Calculated properties

matlockite-type bismuth oxyiodide, 2D sheet, 3 ML; HSE06@PBE; computed smallest direct gap 2.673 eV [measured: bulk BiOI (P4/nmm): smallest direct gap 1.94 eV (298 K, optical absorption)]
zinc-blende SiGe (F-43m), (110) surface, 6.0 Å film, hydrogen-capped; WC; computed smallest direct gap 1.475 eV
CdO (cadmium oxide) (Fm3̄m), (001) face, d_slab = 11.9 Å; DFT (r2SCAN); computed smallest direct gap 1.319 eV [measured: bulk CdO (Fm-3m): smallest direct gap 2.28 eV]
akimotoite (MgSiO3) (R-3), (0001) surface, 4.6 Å film; TPSS; computed smallest direct gap 3.593 eV [measured: bulk MgSiO3 (enstatite, Pbca): band gap 8.8 eV (300 K, normal-incidence specular reflectance)]
ZnSiN₂ (zinc silicon nitride) (P3m1), (112̄0) face, d_slab = 6.1 Å; GLLB-SC; computed smallest direct gap 2.943 eV
ordered Al₀.₇₅In₀.₂₅As₀.₂₅Sb₀.₇₅ (R3m), (112̄0) face, d_slab = 17.3 Å; PBEsol+D3(BJ); computed smallest direct gap 0.445 eV
Ge2 O6 Ti1 (C2), (001) face, d_slab = 17.3 Å; DFT (LDA); computed smallest direct gap 3.934 eV
hafnium tin sulfide HfSnS₄ (Pc), (010) face, d_slab = 12.6 Å; PBE0@PBE; computed smallest direct gap 2.229 eV
ordered In₀.₇₅Ga₀.₂₅Te (Pm), 2D sheet, 3 ML; PBEsol+D3(BJ); computed smallest direct gap 0.662 eV
4H-zinc sulfide (P6₃mc); DFT (LDA); computed smallest direct gap 1.974 eV [measured: band gap 3.85 eV (4H)]
F1 I1 Pb1 (P4/nmm), 2D sheet, 2 ML; DFT (PBEsol); computed smallest direct gap 2.008 eV
CNH₆F (R3m), 2D sheet, 3 ML; r²SCAN+D3(BJ); computed smallest direct gap 1.857 eV
ordered In₀.₅Al₀.₅As₀.₅Sb₀.₅ (P3m1); hybrid DFT (HSE06); computed smallest direct gap 0.638 eV
zincblende zinc selenide (F4̄3m), (110) face, d_slab = 10.0 Å; HSEsol; computed smallest direct gap 2.828 eV [measured: ZnSe (F-43m): band gap 2.7 eV (p-type)]
4H-silicon carbide; HSE06@PBE; computed smallest direct gap 4.417 eV [measured: SiC (3C, F-43m): smallest direct gap 6.0 eV (298 K)]
cadmoselite (cadmium selenide); HSE06@PBE; computed smallest direct gap 1.450 eV [measured: band gap 1.8 eV (0 K)]
indium aluminum nitride InAl₂N₃ (P3m1); optB86b-vdW; computed smallest direct gap 1.107 eV
antifluorite potassium selenide (Fm3̄m), (111) face, d_slab = 8.6 Å; HSE06@PBE; computed smallest direct gap 2.998 eV
ordered Sn₀.₅Si₀.₅O₂ (C222₁); DFT (PBEsol); computed smallest direct gap 2.883 eV
ordered Si₀.₅Ge₀.₅O₂ (Cmmm), (010) face, d_slab = 15.5 Å; HSE06@PBE; computed smallest direct gap 3.890 eV
CaHgF4 (Cmmm); HSE06@PBE; computed smallest direct gap 4.598 eV
Sr2PbO4-type cadmium stannate; HSE06@PBE; computed smallest direct gap 2.051 eV
Bi1 Na2 O4 Sb1 (C2), (100) face, d_slab = 5.9 Å; PBE+D3; computed smallest direct gap 2.070 eV
ordered Sb₂Se₀.₅Te₂.₅ (C2/m), (010) face, d_slab = 8.5 Å; DFT (r2SCAN); computed smallest direct gap 1.142 eV
SiO₂ (silica) (Cc), (010) face, d_slab = 13.2 Å; DFT (LDA); computed smallest direct gap 1.509 eV [measured: bulk SiO2 (P42/mnm): optical gap 8.75 eV (single crystal, 290 K, optical absorption threshold)]
ordered AlSe₀.₅S₀.₅ (P6₃mc); r²SCAN+D4; computed smallest direct gap 2.705 eV
TlVO₃ (thallium metavanadate) (Pbcm), (010) face, d_slab = 11.0 Å; r²SCANh; computed smallest direct gap 3.724 eV
ordered Rb₀.₅Na₀.₅Cl₀.₅I₀.₅ (P4mm); HSE06@PBE; computed smallest direct gap 4.724 eV
Sn2Ge2Se3Te (Pm), sheet, 1 layer; PBE0@PBE; computed smallest direct gap 1.495 eV
SnO₂ (tin dioxide), (110) slab, film thickness ~7 Å; DFT (LDA); computed smallest direct gap 1.503 eV
ordered GeSb₂Se₀.₅Te₃.₅ (Cm); DFT (r2SCAN); computed smallest direct gap 0.290 eV
Na2Li2TeSe (R3m), (11-20) surface, 11.8 Å film; DFT (PBE); computed smallest direct gap 2.398 eV